Calculated properties

We ran GGA-PBE on Hf3Cr2Ga3 [P63/mcm] and found that its largest on-site spin moment is 1.570 Bohr magnetons. We ran HSE06@PBE on an atomically thin sheet of ordered MoS1.5Se0.5 (isotropic in-plane strain of -1.2%) (remark: doubtful) and found that its E_vac − E_CBM is 3.84 eV. Experimentally, unstrained BP (F-43m) has a band gap of 2.1 eV. When zincblende boron phosphide ((001) in-plane biaxial strain of +0.8%) is calculated with PBE0@PBE, the theoretical band gap is 2.46 eV. We ran GGA-PBE on K2CuSb [Cmcm, #63] and found that its electron effective mass m* is 0.42 m_0. When zirconium disulfide [Fm-3m, #225] is calculated with GGA-PBEsol, the ⟨vF⟩ is 3.444 10⁵ m/s. When As3Se2S [P-3m1, #164] (P = 10 GPa) is calculated with GGA-PBEsol, the electronic density of states near the Fermi level (within about 0.2 eV) is 0.450 states/eV per atom. When TiAl2 (Cmmm) is measured, the volume is 16.09 Å³/atom (diffraction). We ran LDA on TiAl2 [Fm-3m, #225] and found that its volume is 19.2 A^3/atom. We ran PBE+D3(BJ) on InAl2P3 [P3m1] (+3.6% shear strain between [0001] and [1-100]) and found that its electron effective mass m* is 0.37 m_0. In the lab, Ga3AlN4 (alloy, P63mc) shows a band gap of 3.95 eV (film, 106 nm, 300 K, spectroscopic ellipsometry). We ran PBE+D3(BJ) on Ga3AlN4 [Pm] (-1.5% biaxial strain in the (001) plane) and found that its theoretical band gap is 2.33 eV. When Sn2Pt2S7Se [Cm] (+3% uniaxial strain along [100]) is calculated with r2SCAN+D3(BJ), the distance from Pt to its farthest first-shell neighbor is 2.494 Å and the average lateral strain is -0.587 %. We ran GGA-PBEsol on VNb3P4 [Pmm2, #25] (remark: doubtful: it includes the strain energy of another functional's geometry) and found that its formation energy is -1.02 eV per atom. When La2PbSnO6 [R-3, #148] ((0001) in-plane biaxial strain of -1%) is calculated with GGA-PBEsol, the volume is 15.7 A^3/atom. When an atomically thin sheet of GeBi2Te4 (isotropic in-plane strain of +1%) is calculated with r²SCAN (remark: doubtful), the IP is 4.78 eV. Measurements on YNbO4 (C2/c) find a band gap of 4.1 eV. When yttrium niobate [P-4m2, #115] is calculated with HSE, the theoretical band gap is 3.15 eV. We ran HSE on GaAlBi2 [P-4m2] (-2% uniaxial strain along [001]) (remark: doubtful: the k-points may have missed a band edge, or a crossing of bands) and found that its theoretical minimum vertical band gap is 0.223 eV. We ran WC on Ga4PAs2Sb [Pm, #6] ((100) in-plane biaxial strain of -1.5%, no out-of-plane cell relaxation) and found that its theoretical band gap is 0.00 eV. We ran r²SCAN on CuPt-ordered In0.5Ga0.5P [R3m, #160] and found that its frequency of the lowest Γ-point optical mode (negative values denote imaginary frequencies) is 67.77 cm-1. We ran PBE+U on SrEu2C18 [P4/mmm, #123] and found that its unit-cell parameter a is 4.520 Å and its cell length c is 13.24 Å. When FeNi [R-3m, #166] is calculated with SevenNet-0 (machine-learned potential), the total energy with respect to the CsCl structure type is -45.76 meV/atom. When Nb6Fe8Ni8Si7 [Fm-3m] is calculated with GGA-PBE, the unit-cell parameter a is 11.26 Å. When Cd5S2Se2Te [I-4m2, #119] (P = 2 GPa) is calculated with HSEsol, the theoretical band gap is 1.38 eV. We ran PBE+SOC on an atomically thin sheet of TiSSe (in the unit cell of ZrSSe) and found that its theoretical band gap is 0.16 eV. When Mg2SnSiAs4 [I-4, #82] ((110) in-plane biaxial strain of -3%) is calculated with GGA-PBE, the theoretical minimum vertical band gap is 1.212 eV. We ran PET-OMAD-S (machine-learned potential) on double perovskite cesium silver indium bromide [Fm-3m, #225] (remark: without LO-TO splitting) and found that its top zone-centre optical mode is 171 cm-1.